With DFT (r2SCAN), we obtain for La2MgHfO6 (lanthanum magnesium hafnium oxide) (space group P21/c) a magnetic moment per atom of 0.0 μ_B/atom.
Calculations on Li2HgGeTe4 (space group I-42m) with r²SCAN+rVV10 yield an E_f of -0.4 eV/atom.
With phonons alone in r²SCAN, at 300 K, we obtain for IrTe2 (space group P-3m1) a r2SCAN electron mean free path at 300 K of 3.7 nm.
Calculations on Ge3Se2Br2 (space group Cm) with r²SCAN+rVV10 yield a crystallographic density D_x of 4.95 g/cm3, a formation energy with respect to competing phases of 54 meV atom⁻¹ and a cohesive energy of 3.26 eV/atom.
With r²SCAN+D4, we obtain for PNF2 (space group Cmc21) an E_f of -2.0 eV/atom.
With hybrid DFT (HSE06), we obtain for CaZnNF (space group P4/nmm) a magnetic moment per atom of 0.0 μ_B/atom.
With DFT (r2SCAN), we obtain for Mg2Cd3O (magnesium cadmium oxide) (space group R-3m) (no spin) an atomic volume of 17 Å³ per atom.
Calculations on Rb2Mo3O10 (rubidium molybdenum oxide) (space group C2/c) with hybrid DFT (HSE06) yield a computed E_gap of 4.9 eV.
Calculations on the Yb-Ga-Al compound YbGaAl (space group P63mc) with phonons alone in r²SCAN, at 300 K yield a r2SCAN electron mean free path at 300 K of 24.2 nm.
Calculations on NbO(PO4) (space group P4/nmm) (temperature: 600) with Boltzmann equation in r²SCAN yield a mean phonon thermal conductivity at 600 K calculated with the r2SCAN functional of 6 W/(m K), a κ_lat along the lowest-conductivity axis (T = 600 K, BTE, r²SCAN) of 5.11 W/(m K), a κ_L,max/κ_L,min at 600 K (r2SCAN, BTE) of 1.26, an average frequency-normalised phonon linewidth at 600 K (Boltzmann transport, r2SCAN) of 3.3 % and an off-diagonal fraction κ_OD/κ_L at 600 K (BTE, r2SCAN) of 8 %.
With DFT (r2SCAN), we obtain for the Pt-In-Al compound PtInAl (space group P4/mmm) an energy width of the hyperbolic regime of 0.00 eV, a chroma C* of 33, a lightness index L* of 88, an a* of -1, a b* (yellowness/blueness) of 33 and a smallest principal value of ħω_p of 6.43 eV.
With DFT (r2SCAN), we obtain for AuBr (gold bromide) (space group Cmme) an electron effective mass of 0.59 m₀.
Calculations on orthorhombic TiNiSi (space group Pnma) with r²SCAN+rVV10 yield a localized surface plasmon resonance quality factor −ε_1/ε_2 at 1064 nm of 0.00, a R(1064 nm) of 61 %, a light transmittance τ_v of a layer of thickness 10 nm under daylight illumination of 21 % and a reflectance contrast between polarisations at 1064 nm of 11 points.
With PBE, for the best-conducting or the mean polarisation, we obtain for Na4TlSe (sodium thallium selenide) (space group Cmcm) (wavelength: 633, thickness: 10) a first plasmon energy E_p (best-conducting or mean polarisation) of 1.73 eV.
With DFT (r2SCAN), we obtain for umangite (Cu3Se2) (wavelength: 633, thickness: 200) a smallest principal value of ħω_p of 2.13 eV, an E_p,mid/E_p,max of the three principal plasma energies of 1, a R(633 nm) of 18 %, a localized surface plasmon resonance quality factor −ε_1/ε_2 at 633 nm of 0.00, a lightness index L* of 51 and an a* of 2.
With r²SCAN, of the electrons alone, at long wavelengths, we obtain for CsNbWO6 (cesium niobium tungsten oxide) (space group Ima2) a refractive index of 2.168 and a birefringence of 0.094.
Calculations on the Ba-Hg-Ga compound Ba4HgGa (space group P4/mmm) with DFT (r2SCAN) yield an E_f of -0.4 eV/atom.
With PBEsol, at 300 K with vibrations, we obtain for MoNiP2 (molybdenum nickel phosphide) (space group P63/mmc) a vibrationally corrected PBEsol equilibrium volume at 300 K of 13.23 Å³ per atom.
Calculations on SbOCl (space group C2/m) with the Bethe-Salpeter equation (on r²SCAN's bands) yield a BSE binding energy of the lowest singlet exciton of 0.337 eV, an energy of the first bright exciton relative to the lowest singlet exciton of 0.000 meV and an energy difference ΔE between the first non-dark singlet state and the lowest singlet state of 0.000 meV.
With G0W0 with spin-orbit coupling, we obtain for ordered KSn0.5Si0.5H3 (space group Pm) a computed E_gap of 3.5 eV.
Calculations on D019 ZrNi3 (space group P63/mmc) with DFT (r2SCAN) yield a computed E_gap of 0.0 eV.
With r²SCAN+rVV10, we obtain for the Th-Mg-Sn compound ThMg2Sn2 (space group P-3m1) an E_f of -0.4 eV/atom.
With r²SCAN+rVV10, we obtain for NaTl2AlF6 (sodium thallium aluminum fluoride) (space group Fm-3m) an E_f of -3.0 eV/atom.
With r²SCAN+rVV10, we obtain for BS (space group C2/m) a computed E_gap of 2.8 eV. Experimentally, BS (rhombohedral layered r-BS, R-3m) has a band gap of 3.1 eV (powder, 300 K, UV-visible absorption spectroscopy).
Calculations on Cd3I5Br (space group Pmmn) with hybrid DFT (HSE06) yield a computed E_gap of 1.8 eV.
Calculations on Sr3Co(CN)3 (space group P63/m) with DFT (r2SCAN) yield a crystallographic density D_x of 3.78 g/cm3, a formation energy with respect to competing phases of -100 meV atom⁻¹ and a cohesive energy of 5.47 eV/atom.
With r²SCAN+D4, we obtain for ordered Ga0.5Al0.5Br2 (space group I41/a) a computed E_gap of 3.9 eV.
With r²SCAN, of the electrons alone, at long wavelengths, we obtain for tetragonal TlS (space group I4/mcm) a birefringence of 0.311 and a refractive index of 2.920.
With Boltzmann equation in PET-MAD, on a structure that the potential relaxed and DFT didn't, we obtain for CuGaGe2P4 (space group I-4) (temperature: 300) a fractional contribution of the wave-like channel to κ_ph at T = 300 K from the BTE using a machine-learning potential (MLP) of 0.0 %, a fractional four-phonon scattering rate Γ_4/Γ_tot of heat-carrying phonons at 300 K from the Boltzmann transport equation (BTE) using an ML interatomic potential of 13 % and a phonon mean-free-path at a normalised accumulated thermal conductivity of 0.5 at 300 K (Peierls–Boltzmann equation, ML interatomic potential) of 325.6 nm.
With HSE06 with spin-orbit coupling, we obtain for CsAu(IO3)4 (space group P1) a HSE06 band gap including spin-orbit coupling of 3.56 eV, a HSE06 spin splitting at the valence band maximum of 28 meV, a HSE06 spin splitting at the conduction band minimum of 33 meV, a Rashba spin-orbit coupling parameter at the bottom of the conduction band in HSE06 of 0.13 eV Å, a uniaxial spin fraction at the CB edge (HSE06) of 68 % and an overall proportion of CBM spin polarization along one axis from HSE06 of 68 %. In experiments on CsAu(IO3)4 (C2), the band gap is 2.6 eV.
Calculations on Li2PdAg2 (space group I4/mmm) with DFT (r2SCAN) yield a magnetic moment per atom of 0.0 μ_B/atom.
Calculations on Nb2TcB2 (niobium technetium boride) (space group P4/mbm) with DFT (r2SCAN) yield an E_f of -0.8 eV/atom.